With WC, we obtain for Ru2Rh3Co3 (P3m1, #156) a total magnetic moment per atom of 0.7 μB per atom. With DFT (PBEsol), we obtain for MgGd2Ge2 (P4/mbm, #127) (+0.5% (100) biaxial strain) a total magnetic moment per atom of 2.8 μB per atom. With DFT (PBEsol), we obtain for FeAlF5 (Immm) (+0.75% uniaxial strain along [010]) a total magnetic moment per atom of 0.6 μB per atom. With DFT (PBE), we obtain for KErH2 (P-3m1) (on the lattice of KLaH2) a total magnetic moment per atom of 0.5 μB per atom. With DFT (PBEsol), we obtain for C14 ScFe2 (-3% (10-10) biaxial strain) a total magnetic moment per atom of 0.7 μB per atom. Experiment gives unstrained ScFe2 (P63/mmc) a net moment of 0.967 μB/atom (at 4.2 K, by magnetometry). Calculations on SrMnCoAs2 (I-4m2, #119) (-1.6% (001) biaxial strain) with DFT-LDA yield a total magnetic moment per atom of 0.3 μB per atom. Calculations on CoCu (R-3m, #166) with DFT-LDA yield a total magnetic moment per atom of 0.7 μB per atom. With DFT (PBE), we obtain for CoFe2Ni (P4/mmm, #123) a total magnetic moment per atom of 1.8 μB per atom. With WC, we obtain for FeCoPtNi (Pmmm) (-0.75% biaxial strain in the (001) plane) a total magnetic moment per atom of 1.4 μB per atom. In experiments on unstrained Fe0.25Co0.25Ni0.25Pt0.25 (alloy, Fm-3m), the saturation moment per atom is 1.464 μB (magnetization isotherm at 50 K). Calculations on FeCo4Ni3 (P-4m2, #115) with DFT (PBE) yield a total magnetic moment per atom of 1.4 μB per atom. With HSE06 hybrid DFT, we obtain for CoZnO2 (P3m1, #156) (17% unlike-species pairs, P3m1 ordering) a total magnetic moment per atom of 0.8 μB per atom. With AM05, we obtain for TaVSe5 (P2/m, #10) a total magnetic moment per atom of 0.1 μB per atom. With DFT (PBEsol), we obtain for CrMn3Ge4 (R3, #146) (-1.2% uniaxial strain parallel to [0001]) a total magnetic moment per atom of 0.8 μB per atom. With r2SCAN meta-GGA, we obtain for Li4FeF7 (F-43m) a total magnetic moment per atom of 0.0 μB per atom. With DFT (PBEsol), we obtain for PtNi2 (P2/m) (+1% biaxial strain in the (001) plane) a total magnetic moment per atom of 0.5 μB per atom. Calculations on NbWCo4 (F-43m) (+1.5% uniaxial strain along [001]) with DFT (PBEsol) (remark: doubtful) yield a total magnetic moment per atom of 0.1 μB per atom.